- Ba$_{8}$SrPd$_{4}$ (C2/m): r2SCAN meta-GGA average volume per atom 46.7 Å³/atom
- Mn2P (Pnma): r2SCAN meta-GGA average volume per atom 12.0 Å³/atom [experiment: Mn2P (P-62m): volume = 12.26 Å³/atom (diffraction)]
- CsK$_{2}$PuO$_{5}$ (Immm): r2SCAN meta-GGA average volume per atom 19.0 Å³/atom
- Ca$_{2}$NiRhO$_{6}$ (C2/m): r2SCAN+U average volume per atom 11.2 Å³/atom
- RbFeCoAs$_{2}$ (I-4m2): r2SCAN meta-GGA average volume per atom 22.1 Å³/atom
- LiMnFeO$_{4}$ (Imma): r2SCAN+U average volume per atom 10.1 Å³/atom
- AcCH (C2/m): r2SCAN meta-GGA average volume per atom 18.3 Å³/atom
- dicobalt nitride (P-31m): r2SCAN meta-GGA average volume per atom 9.0 Å³/atom [experiment: Co2N (Pnnm): volume = 9.52 Å³/atom (diffraction)]
- La$_{2}$Ir$_{2}$CuSi$_{3}$ (Amm2): r2SCAN meta-GGA average volume per atom 18.8 Å³/atom
- ordered CsPbBr$_{0.5}$Cl$_{2.5}$ (Amm2): r2SCAN+rVV10 average volume per atom 35.6 Å³/atom
- AgNiTe$_{4}$ (P2/m): r2SCAN+rVV10 average volume per atom 24.6 Å³/atom
- SrYbZn$_{2}$O$_{2}$S$_{2}$ (P3m1): r2SCAN meta-GGA average volume per atom 18.1 Å³/atom
- Ba$_{2}$NiPt$_{3}$Sb$_{4}$ (P-4m2): r2SCAN meta-GGA average volume per atom 23.9 Å³/atom
- cadmium uranium molybdenum oxide CdUMoO6 (#102): r2SCAN+U average volume per atom 13.3 Å³/atom
- BaRh2AsP (Cmcm): r2SCAN meta-GGA average volume per atom 20.7 Å³/atom
- La$_{4}$Bi$_{3}$Sb (P2/c): r2SCAN+rVV10 average volume per atom 36.0 Å³/atom
- CaCu$_{8}$Sb$_{4}$ (I4/m): r2SCAN meta-GGA average volume per atom 18.0 Å³/atom
- Au$_{3}$Sb (Pnma): r2SCAN meta-GGA average volume per atom 20.8 Å³/atom
- MoNi$_{4}$Ru (C2/m): r2SCAN meta-GGA average volume per atom 11.8 Å³/atom
- Ti$_{6}$VSb (Amm2): r2SCAN meta-GGA average volume per atom 17.5 Å³/atom
- Sc$_{3}$PdSi$_{2}$ (Pnma): r2SCAN meta-GGA average volume per atom 19.0 Å³/atom
- YMgAg2 (P63/mmc): r2SCAN meta-GGA average volume per atom 21.7 Å³/atom
- Ca$_{8}$Rh$_{3}$Au$_{2}$ (Cmmm): r2SCAN meta-GGA average volume per atom 26.4 Å³/atom
- Y$_{3}$Os$_{2}$O$_{10}$ (P-1): r2SCAN meta-GGA average volume per atom 11.9 Å³/atom